DFT results

Q: What does PBE+D3(BJ) give for a (001)-oriented surface of stishovite (silicon dioxide) [P4_2/mnm, No. 136] (5.4 Å thick)?
A: The ionization potential is 7.8 eV.
Experimentally, SiO2 (amorphous) has an ionisation energy of 9.4 eV.

Task: estimate the HSE06@PBE result for ordered MoS1.5Se0.5 [P-3m1, No. 164].
Answer: computed largest eigenvalue gap in the neighborhood of the Fermi level 0.960 eV and computed gap between the highest occupied and lowest unoccupied levels 0.960 eV
As measured, MoS1.5Se0.5 (alloy, P63/mmc) has an optical gap of 1.79 eV (1 layer, photoluminescence).